Compound & Space group & Case & experiment & Method & Result \\
\hline
YGa2AlN4 & Pm & -0.8% uniaxial strain along [100] & - & PET-OMat-S (machine-learned potential) & energy relative to the unstrained cell 0.478 meV/atom; uniaxial stress, positive in tension -1.433 GPa \\
B$_{2}$CS & R3m & -1.2% biaxial strain in the (11-20) plane & - & DFT (PBEsol) & energy relative to the unstrained cell 3.390 meV/atom; mean in-plane stress, positive in tension -5.053 GPa \\
Zr$_{3}$Si$_{3}$N$_{8}$ & R3 & -1.2% biaxial strain in the (0001) plane & - & PET-OMAD-S (machine-learned potential) & volume 11.4 Å³/atom \\
Si$_{2}$C$_{3}$ & I-4m2 & +3.6% shear strain between [110] and [001] & - & DFT (PBE) & energy relative to the unstrained cell 8.944 meV/atom; shear stress 8.327 GPa \\
Ta$_{2}$TiVC$_{4}$ & Pmmm & +0.8% biaxial strain in the (010) plane & - & DFT (PBEsol) & longest distance from C to its first shell of neighbours 2.208 Å; strain normal to the (010) plane -0.257 % \\
berthierite (FeSb$_{2}$S$_{4}$) & - & - & - & DFT (r2SCAN) & calculated band gap 0.53 eV \\
GeHfO$_{4}$ & Cmmm & - & GeHfO4 (I41/a): bulk modulus = 242 GPa (high-pressure angle-dispersive powder X-ray diffraction) & DFT (PBE) & bulk modulus 208 GPa \\
NaAlTe$_{2}$ & Amm2 & - & - & DFT (LDA) & density of states within about 0.2 eV of the Fermi level 0.384 states/eV per atom; mean Fermi velocity 6.364 10⁵ m/s \\
molybdenum (Mo) & I4/mmm & - & - & DFT (PBE) & density of states within about 0.4 eV of the Fermi level 0.951 states/eV per atom \\
VW2CN2 & P3m1 & at 2 GPa & - & DFT (PBE) & calculated band gap 0.00 eV \\
K$_{4}$SrSe$_{2}$F$_{2}$ & P4/mmm & - & - & HSE06+D3(BJ) & calculated band gap 2.08 eV \\
rocksalt silver chloride & Fm-3m & +1% biaxial strain in the (001) plane & - & DFT (LDA) & hole mass (harmonic mean over directions) 0.580 m_e; energy relative to the unstrained cell 0.955 meV/atom; mean in-plane stress, positive in tension 0.813 GPa \\